compound	space group	case	expt.	functional	volume [Å³ per atom]
SiTiN$_2$O	I4mm, #107	-	-	DFT (PBEsol)	12.4
Mg$_2$AsP$_3$	C2, #5	-	-	DFT (PBEsol)	21.7
Mo3SnS7Te	P3m1	-	-	HSE06+D3(BJ)	18.4
PbZnS2	Pmn21	at 4 GPa	-	r2SCAN+rVV10	21.0
AgAuZrMg	F$\bar{4}$3m, #216	-	-	HSE06 hybrid DFT	18.8
AlB3P2As2	Cmm2	-	-	DFT (PBEsol)	14.7
TaNbCo2Si2	P-4m2	-	-	GAM	14.4
In$_2$Ba$_3$O$_6$	I4/mmm, #139	-2% isotropic strain within the (110) plane	unstrained In2Ba3O6 (I4/mmm): volume 17.29 Å³/atom (diffraction)	BEEF-vdW	17.6
GeSi$_2$C$_3$	Cm, #8	-	-	GFN1-xTB (tight binding)	12.0
B$_4$PAs$_2$Sb	R3m, #160	-0.5% isotropic strain within the (11$\bar{2}$0) plane	-	DFT (PBEsol)	14.0
hexagonal cadmium monosulfide	-	-	volume 25.12 Å³/atom (diffraction)	HISS	25.1
AlMoTi$_2$C$_2$	P3m1, #156	-	-	MACE-MPA-0 (machine-learned potential)	12.5
RaLi$_4$Sb$_2$	R$\bar{3}$m, #166	+0.5% isotropic strain within the (0001) plane	-	DFT (PBEsol)	25.0
L12 ZrAl3	Pm-3m	-	ZrAl3 (I4/mmm): volume 17.26 Å³/atom (diffraction)	DFT (PBEsol)	16.9
HgPbBr$_2$I$_2$	C2/m, #12	-	-	LDA+U	33.3
PbMg2H6	P4/mmm	-	-	DFT (PBEsol)	12.6
HgAgCuGeS$_3$Te	P1, #1	-	-	DFT (PBEsol)	22.8
Ga$_2$InN$_3$	P3m1, #156	+1.2% isotropic strain within the (0001) plane	-	r2SCAN meta-GGA	13.0
Al$_3$CoSc$_3$Ge$_2$	P$\bar{6}$2m, #189	-	-	optB88-vdW	17.0
SnGe$_3$Pb$_6$	I$\bar{4}$m2, #119	-	-	DFT (PBEsol)	34.8
Nb$_3$Rb$_2$KO$_9$	P3m1, #156	-	-	PET-MAD-S 1.6 (machine-learned potential)	13.5
RhYSi	P4/nmm, #129	-	-	r2SCAN meta-GGA	18.8
Ge13C	I-4m2	+1% biaxial strain in the (001) plane	-	DFT (PBEsol)	21.3
Al$_3$AgCo$_2$	P4/mmm, #123	-	-	r2SCAN+rVV10	12.8